DFT results

| compound | space group | case | lab value | method | remark | result |
|---|---|---|---|---|---|---|
| rock-salt AgBr | Fm-3m | - | volume 24.04 Å³/atom (diffraction) | SCAN | - | average volume per atom 23.8 Å³/atom |
| germanium monotelluride | P$\bar{6}$m2 | - | GeTe (R3m): optical gap 0.8 eV (crystalline, approximate absorption edge, probably Burstein-shifted above the true gap) | SCAN | - | calculated band-gap energy 0.00 eV |
| Li$_{4}$PCl | R$\bar{3}$m | -3% (0001) biaxial strain | - | HSE06@PBE | - | calculated band-gap energy 1.42 eV |
| Sr2AlTaO6 | P4/mmm | - | - | PET-OMat-S (machine-learned potential) | - | average volume per atom 12.4 Å³/atom |
| BaPbZr2O6 | Pmm2 | - | - | DFT (PBEsol) | - | lattice constant a 4.163 angstrom; unit-cell parameter b 8.320 angstrom; c lattice constant 4.201 angstrom; crystallographic density D$_{x}$ 7.110 g/cm3; nearest-neighbor distance averaged over all atoms 2.177 angstrom |
| WVP2Cl2 | P-6m2 | on the lattice of WMoP2Cl2 | - | rev-vdW-DF2 | - | DOS within ~0.2 eV of E$_{F}$ 0.850 states/eV per atom |
| ordered Pt$_{2}$Ge$_{0.25}$Si$_{0.75}$ | P2/m | +0.5% (001) biaxial strain | - | DFT (PBEsol) | - | DOS within ~0.4 eV of E$_{F}$ 0.266 states/eV per atom; energy relative to the unstrained structure 0.865 meV/atom; average in-plane stress (tensile positive) 1.730 GPa |
| Pb$_{2}$RbI$_{5}$ | I4/mcm | at 2 GPa | - | PBE0@PBE | - | calculated smallest direct gap 3.229 eV |
| Bi4S3Te3 | C2/m | - | - | r2SCAN+rVV10 | - | ΔE$_{f}$ -0.33 eV/atom |
| Ba | Fm-3m | - | - | DFT (PBE) | - | DOS within ~0.4 eV of E$_{F}$ 1.719 states/eV per atom; directionally averaged bare plasma frequency 2.876 eV; direction-averaged ρλ 20.46 10⁻¹⁶ Ω m² |
| Ge$_{2}$SbS$_{2}$I$_{3}$ | Cmcm | at 0.5 GPa | - | rev-vdW-DF2 | - | longest I–X distance (X = first-shell neighbor) 3.352 angstrom; dilatation ΔV/V -1.826 % |
| ordered MoS$_{0.25}$Se$_{1.75}$ | Pm | +1.5% biaxial strain in (001), no Poisson relaxation | - | rev-vdW-DF2 | - | nearest-neighbor distance averaged over all atoms 2.518 angstrom; shortest bond length from Se to its first coordination sphere 2.545 angstrom; longest Se–X distance (X = first-shell neighbor) 2.561 angstrom |
| SnSSe | - | sheet | - | DFT (PBE) | doubtful | conduction band minimum below the vacuum level 5.80 eV |
| Zn2HfSnO6 | No. 146 | - | - | TPSS | - | calculated band-gap energy 2.59 eV |
| TaNbC2 | Cm | +1% uniaxial strain along [001] | - | PET-OMat-S (machine-learned potential) | - | energy relative to the unstrained structure 1.398 meV/atom; uniaxial stress (+ tensile, − compressive) 3.882 GPa |
| Sn$_{2}$ZrBa$_{3}$O$_{9}$ | P4/mmm | - | - | r2SCAN meta-GGA | - | calculated band-gap energy 2.32 eV |